Simulation summary

DFT (PBEsol) gives Ba2MnNbO6 (Fm-3m) (spins alternating (001) planes) a density of states within about 0.4 eV of the Fermi level of 0.193 states/eV per atom, a largest spin moment on one atom of 3.522 μB and an energy relative to the ferromagnetic start of -35.77 meV per Mn atom.

SG4 gives Fr₂HfH₆ (P3̄m1) a formation energy of 0.00 eV per atom.

DFT (PBEsol) predicts that TaNb₄Mo₅ (P4/mmm) has a formation energy of -0.13 eV per atom.

MACE-MPA-0 (machine-learned potential) predicts that Ta4Fe2NiPdSn4 (I-4) has a volume of 18.1 Å³ per atom.

DFT (PBEsol) predicts that Cu₂CrSiSe₄ (Pmn2₁) (+3.6% isotropic strain within the (100) plane) has a magnetic moment of 0.50 μB per atom.

DFT-LDA gives PbSnO₃ (lead metastannate) (C2/m) (+1.5% isotropic strain within the (001) plane) a computed smallest direct gap of 2.128 eV. When unstrained PbSnO3 (Fd-3m) is measured, the band gap is 2.8 eV (powder, UV-vis diffuse reflectance).

r2SCAN meta-GGA gives GdVO₄ (gadolinium orthovanadate) (I4₁/amd) a volume of 13.8 Å³ per atom. Experiment gives it a volume of 13.63 Å³/atom (diffraction).

DFT (PBEsol) gives La₂NiTiO₆ (R3̄) (remark: not the ground state; doubtful) a hole mass (harmonic mean over directions) of 0.878 m_e.

DFT (PBEsol) gives CaBiPO₆ (P312) a formation energy of -1.91 eV per atom.

r2SCAN meta-GGA predicts that Mg3La3NiPd2 (P-62m) (+2% biaxial strain in the (10-10) plane, other dimensions held) has a computed band gap of 0.00 eV.

r2SCAN+rVV10 gives Mo₃VS₈ (Cmcm) a formation energy of -1.07 eV per atom.

r2SCAN meta-GGA gives Ga₇P₄Sb₃ (R3m) (-1.5% isotropic strain within the (112̄0) plane) a lattice constant a of 4.027 Å, a lattice constant c of 68.81 Å, a density of 4.979 g/cm³, a mean distance to the nearest neighbour of 2.408 Å, a shortest distance from Sb to its first shell of neighbours of 2.538 Å and a longest distance from Sb to its first shell of neighbours of 2.623 Å.

rev-vdW-DF2 gives Hf₄TaSe₅Te₅ (P3m1) a volume of 26.7 Å³ per atom.

DFT (PBEsol) predicts that TaIrGe (P4̄2m) has a volume of 18.1 Å³ per atom.

PET-MAD-S 1.6 (machine-learned potential) predicts that Sr2YBiO2Te3 (Cm) (+1.2% biaxial strain in the (001) plane) has an energy relative to the unstrained cell of 1.597 meV/atom and a mean in-plane stress, positive in tension of 0.759 GPa.

r2SCAN+D3(BJ) gives C7H9NO6S (P-1) (at 1 GPa) a longest distance from S to its first shell of neighbours of 1.570 Å and a change in volume of -4.251 %.